Simulation summary

## rock-salt sodium chloride
HSE06 results
theoretical band gap Eg: 6.57 eV
measured: band gap 8.6 eV (NaCl structure)

## V3Cr [No. 225]
SevenNet-l3i5 (machine-learned potential) results
ΔH_mix from the Im-3m end members V and Cr: -74.93 meV/atom

## half-Heusler lithium zinc phosphide
rSCAN results
average volume per atom: 15.4 Å3/atom
measured: volume 16.08 Å³/atom (diffraction)

## CaSi2Ge2 [No. 164]
revPBE+D3(BJ) results
N(E) within ~0.2 eV of EF: 0.267 states/eV per atom

## Hf2TaC3 [No. 164]
PBE results
average volume per atom: 12.0 Å3/atom

## ScCo2Si2 [I4/mmm]
LDA results
average volume per atom: 12.9 Å3/atom

## NaAlSi [No. 129], -2% equibiaxial strain in (001)
PBE results
N(E) within ~0.2 eV of EF: 0.156 states/eV per atom

## In2AlN2Sb [I-4m2]
r²SCAN results
N(E) within ~0.2 eV of EF: 0.273 states/eV per atom

## hexagonal cadmium selenide
PET-OMAD-S (machine-learned potential) results
average lattice thermal conductivity at room temperature: 7.677 W m-1 K-1
lattice thermal conductivity perpendicular to the c axis at room temperature: 7.182 W m-1 K-1
κL,c(300 K): 8.666 W m-1 K-1
directionally averaged lattice thermal conductivity at room temperature without isotope scattering: 7.883 W m-1 K-1
measured: thermal conductivity 9 W/(m K) (300 K, approximate), thermal conductivity 6.2 W/(m K) (hexagonal, point group 6mm, single crystal, in the basal plane, 293 K), thermal conductivity 6.9 W/(m K) (hexagonal, point group 6mm, single crystal, along c, 293 K)

## TiAl2 [No. 63]
PBEsol results
Debye characteristic temperature from elastic data: 564.1 K

## A15 Nb3Rh
r²SCAN results
λep: 0.415
electronic mean free path at room temperature: 5.107 nm

## zinc-blende InAs [F-43m], at 4.5 GPa
PBEsol results
Hill shear modulus: 25.93 GPa
E_Hill: 69.90 GPa
single-crystal elastic constant C11: 97.81 GPa
single-crystal elastic constant C12: 65.89 GPa
single-crystal elastic constant C44: 35.90 GPa
Poisson's ratio (Voigt–Reuss–Hill average): 0.348
measured: InAs (F-43m) at ambient pressure: shear modulus 28 GPa, Young's modulus 76 GPa (polycrystal), C11 83.4 GPa (293 K), C12 45.3 GPa (single crystal, 300 K), Poisson's ratio 0.3; InAs (zincblende, F-43m): C44 39.59 GPa (298 K, n-type, ultrasound)